Computed values

Calculations on Ta6Mo5Si (space group Immm) with r2SCAN meta-GGA yield a volume of 16.5 Å³/atom.
Calculations on K2SnSb2Se6 (space group P-3) with r2SCAN+rVV10 yield a volume of 30.3 Å³/atom.
Calculations on NaAgBr4 (space group P21/c) with r2SCAN+rVV10 yield a volume of 28.1 Å³/atom.
Calculations on Rb3Ca2PbF9 (space group P-3m1) with r2SCAN meta-GGA yield a volume of 19.0 Å³/atom.
When CaMn7O12 (R-3) is measured, the volume is 9.98 Å³/atom (diffraction). With r2SCAN+U, we obtain for CaMn7O12 (space group Im-3) a volume of 10.1 Å³/atom.
Calculations on YNbPt6 (space group P4/mmm) with r2SCAN meta-GGA yield a volume of 16.4 Å³/atom.
When C7H8MnN4O3 (P-1) is measured, the volume is 9.91 Å³/atom (293 K, diffraction). With r2SCAN+rVV10, we obtain for C7H8MnN4O3 (space group P-1) a volume of 9.3 Å³/atom.
With r2SCAN meta-GGA, we obtain for Sr2Zn4GeSi3 (space group P-4m2) a volume of 19.4 Å³/atom.
Calculations on BaLaAu2 (space group Pmn21) with r2SCAN meta-GGA yield a volume of 30.3 Å³/atom.
With r2SCAN meta-GGA, we obtain for Ni2TeSe (space group Amm2) a volume of 17.9 Å³/atom.
With r2SCAN meta-GGA, we obtain for CuAg9 (space group Pmmm) a volume of 16.7 Å³/atom.
With r2SCAN+rVV10, we obtain for Cs2MoO2S2 (space group C2/c) a volume of 27.5 Å³/atom.
With r2SCAN meta-GGA, we obtain for MgNbZn6 (space group P4/mmm) a volume of 15.2 Å³/atom.
With r2SCAN+U, we obtain for CeEu2TaO6 (space group P21/c) a volume of 14.7 Å³/atom.
Calculations on La6Bi3As2Se (space group C2/m) with r2SCAN+rVV10 yield a volume of 32.5 Å³/atom.
With r2SCAN+rVV10, we obtain for Tl5Br4Cl (space group Immm) a volume of 35.1 Å³/atom.